We ran HSEsol on KYSnS4 [P21, No. 4] and found that its calculated minimum direct band gap is 3.44 eV, its calculated band gap with SOC is 3.31 eV, its density is 3.34 g/cm³ and its formation energy ΔEcp relative to the most competing phases is 47 meV/atom.
When Ba3CaTe2S3 [P63/m, No. 176] is calculated with HSE06, the calculated minimum direct band gap is 1.32 eV.
We ran HSE06 on carbon tetrafluoride (CF4) [I-43m, No. 217] and found that its calculated minimum direct band gap is 11.88 eV.
We ran HSE06 on Cu2SiO3 [Cmc21, No. 36] and found that its calculated minimum direct band gap is 3.21 eV.
We ran HSE06 on SrGe2O5 [C2/c, No. 15] and found that its calculated minimum direct band gap is 4.40 eV.
When HoIr3O6 [C2/m, No. 12] is calculated with HSE06 (remark: 4f levels left out), the calculated minimum direct band gap is 3.59 eV.
We ran r2SCANh on Sm8Si4O14Te5Se [I41/amd, No. 141] (remark: 4f levels left out) and found that its calculated minimum direct band gap is 2.78 eV.
We ran HSE06 on SiTeS [P21/c] and found that its calculated minimum direct band gap is 2.75 eV and its calculated band gap with SOC is 2.64 eV.
We ran r2SCAN+U on Li5Cu(PO4)2 [P21/m] and found that its calculated minimum direct band gap is 3.56 eV.
When Si5O9(C2O4) [C2, No. 5] is calculated with HSE06, the calculated minimum direct band gap is 5.80 eV.
When RbAlSi7P2 [P21/m] is calculated with HSE06, the calculated minimum direct band gap is 1.03 eV, the density is 2.59 g/cm³ and the formation energy ΔEcp relative to the most competing phases is 51 meV/atom.
When MnIr2Se4 [Fd-3m, No. 227] is calculated with HSE06, the calculated minimum direct band gap is 1.66 eV.
We ran HSE06 on AgSe [Pbca, No. 61] and found that its calculated minimum direct band gap is 1.38 eV.
Experiment gives ZnGeN2 (Pna21) a band gap of 3.2 eV (powder, diffuse reflectance at room temperature) and a band gap of 3.4 eV (direct). When ZnGeN2 [Pca21] is calculated with HSE06, the calculated minimum direct band gap is 3.09 eV and the calculated band gap with SOC is 3.09 eV.
When Sr3Al2O6 (Pa-3) is measured, the band gap is 6.3 eV. We ran HSE06 on Sr3Al2O6 [R3c] and found that its calculated minimum direct band gap is 5.18 eV, its density is 4.07 g/cm³ and its formation energy ΔEcp relative to the most competing phases is 14 meV/atom.
When Al4CON2 [I-42m, No. 121] is calculated with r2SCAN, the calculated minimum direct band gap is 3.02 eV.